Calculated properties

Q: What does DFT-PBEsol give for VFeMg₂O₆ (P4/mmm, #123)?
A: The net magnetization is 0.2 μB per atom.

Experiment gives MoN (P63mc) a volume of 10.01 Å³/atom (diffraction).
Q: What does PET-MAD-S 1.6 (machine-learned potential) give for δ1-MoN?
A: The atomic volume is 10 Å3/atom.

Task: estimate the AM05 result for Zr₃CN₂ (C2/m, #12) (remark: doubtful: it includes the strain energy of another functional's geometry).
Answer: formation energy per atom -1.6 eV atom⁻¹

Task: estimate the SevenNet-l3i5 (machine-learned potential) result for YSi₂NbO₈ (I4̄, #82) (remark: without LO-TO splitting).
Answer: highest-frequency Γ mode without LO–TO splitting 832 cm-1

Q: What does DFT-PBEsol give for BaSrZn2O2S2 (Amm2)?
A: The atomic volume is 18 Å3/atom.

Q: What does SevenNet-0 (machine-learned potential) give for In2PSb (P4/mmm) (remark: without LO-TO splitting)?
A: The highest-frequency Γ mode without LO–TO splitting is 151 cm-1.

Task: estimate the DFT-PBEsol result for Ti2Pt2GeSi (R3m).
Answer: effective mass of electrons 0.54 mₑ

Q: What does DFT-PBEsol give for WC-type NbN?
A: The softest optical mode frequency at q = 0 (negative if unstable) is 525.8 cm-1.

Task: estimate the hybrid DFT (HSE06) result for AlScO₃ (R3c, #161).
Answer: computed smallest valence-to-conduction band gap at the same k-point 6.776 eV

Experiment gives Zn3As2 (Pn-3m) a = 5.81 Å (diffraction). Experiment gives Zn3As2 (phase not stated) a density of 5.528 g/cm³ (298 K).
Q: What does DFT-PBEsol give for Zn₃As₂ (Pn3̄m, #224)?
A: The density ρ is 5.759 g/cc, the average nearest-neighbor distance is 2.530 Å, the length of lattice vector a is 5.843 Å and the average distance from the As site to its 6 nearest neighbors is 2.530 Å.

Task: estimate the WC result for Ag₄Pt₄CoFe₃ (Pmm2, #25).
Answer: electronic DOS in a window of about ±0.4 eV centered on the Fermi energy 0.904 states/eV per atom, spin polarization near the Fermi level -62.74 % and max. atomic spin moment ms 3.187 μ_B

Task: estimate the rigid-ion Morse (force field) result for TiZrCa₂O₆ (P4/mmm, #123).
Answer: compression modulus 181 GPa

Task: estimate the MS2 result for Sn (Pmmn, #59).
Answer: electronic DOS in a window of about ±0.4 eV centered on the Fermi energy 0.541 states/eV per atom

In the lab, NiErSb (F-43m) shows a volume of 20.55 Å³/atom (diffraction).
Q: What does PET-OMat-S (machine-learned potential) give for NiErSb (F4̄3m, #216)?
A: The atomic volume is 21 Å3/atom.

Q: What does DFT (LDA) give for LiNi6P4 (P-6m2)?
A: The electronic DOS in a window of about ±0.4 eV centered on the Fermi energy is 0.485 states/eV per atom.

Q: What does HSE06@PBE give for CsCaH3 (Pm-3m) (+2% biaxial strain in the (111) plane)?
A: The computed smallest valence-to-conduction band gap at the same k-point is 4.219 eV.

Task: estimate the PET-OMat-S (machine-learned potential) result for TiWCN (P2/m, #10) (remark: without LO-TO splitting).
Answer: highest-frequency Γ mode without LO–TO splitting 753 cm-1

Q: What does DFT-PBE give for tetragonal TiPbO₃ (P4mm, #99) ((001) biaxial strain, ε = +0.5%) (remark: doubtful: it relaxed to a cell whose proportions differ from the given one's by over 8%)?
A: The computed smallest valence-to-conduction band gap at the same k-point is 2.922 eV.

Q: What does DFT-PBEsol give for Sn₃Zr₃N₈ (R3̄m, #166)?
A: The arithmetic mean of the Voigt and Reuss shear moduli is 75.49 GPa, the isotropic Young's modulus in the Voigt–Reuss–Hill (VRH) scheme is 200.5 GPa, the C11 is 310.0 GPa, the C12 is 142.6 GPa and the C13 is 132.3 GPa.

Task: estimate the PBE+D3(BJ) result for Mn₃VO₈ (R3̄m, #166) (under uniaxial strain of +0.75% in the [112̄0] direction).
Answer: electronic DOS in a window of about ±0.4 eV centered on the Fermi energy 0.307 states/eV per atom, max. atomic spin moment ms 2.893 μ_B, E_strained − E_unstrained 0.475 meV atom⁻¹ and uniaxial stress (tension positive) 2.196 GPa

Task: estimate the DFT-PBE result for an atomically thin sheet of NbHfS₄ (biaxially strained in plane by -2%).
Answer: work function φ 5.4 eV

Task: estimate the PET-OMat-S (machine-learned potential) result for Au₂EuKAs₂ (P3̄m1, #164).
Answer: arithmetic mean of the Voigt and Reuss shear moduli 19.58 GPa, isotropic Young's modulus in the Voigt–Reuss–Hill (VRH) scheme 50.69 GPa, C11 103.1 GPa, C12 53.68 GPa, C13 16.59 GPa and C33 43.47 GPa

Q: What does DFT (LDA) give for ordered Ge₀.₅Si₀.₅O₂ (P2₁2₁2, #18) (at 4 GPa)?
A: The computed smallest valence-to-conduction band gap at the same k-point is 2.870 eV.

Q: What does DFT-PBEsol give for Ga₂In₃ScP₆ (Cm, #8)?
A: The formation energy per atom is -0.3 eV atom⁻¹.

Experiment gives CrNaO2 (R-3m) a = 2.968, c = 15.94 Å (α-NaFeO2 type).
Task: estimate the DFT-PBEsol result for O3-type CrNaO₂ (remark: not the ground state).
Answer: length of lattice vector a 2.986 Å, c-axis length 15.77 Å, density ρ 4.375 g/cc and average nearest-neighbor distance 2.093 Å

Task: estimate the DFT (r2SCAN) result for GePbC (P3m1, #156).
Answer: D(EF) 0.344 states/eV per atom

Experiment gives Os (P63/mmc) at ambient pressure a volume of 13.99 Å³/atom (diffraction).
Task: estimate the CHGNet 0.3.0 (machine-learned potential) result for hexagonal close-packed Os (at 2 GPa).
Answer: atomic volume 14 Å3/atom

Task: estimate the HSEsol result for TiSnPb₂O₆ (Pmm2, #25).
Answer: computed electronic band gap 3.0 eV

Q: What does DFT-PBEsol give for NiK₂F₆ (Fm3̄m, #225)?
A: The atomic volume is 14 Å3/atom.

Task: estimate the DFT-PBE result for GaAlAsSb (R3m).
Answer: softest optical mode frequency at q = 0 (negative if unstable) 52.80 cm-1

Q: What does mBJ give for NiCdMg₄O₆ (P2/m, #10)?
A: The max. atomic spin moment ms is 1.780 μ_B.

Q: What does rev-vdW-DF2 give for BiGe2SbSe5 (P3m1) (remark: doubtful: the gap is so narrow that the bands may be inverted)?
A: The effective mass of electrons is 0.14 mₑ.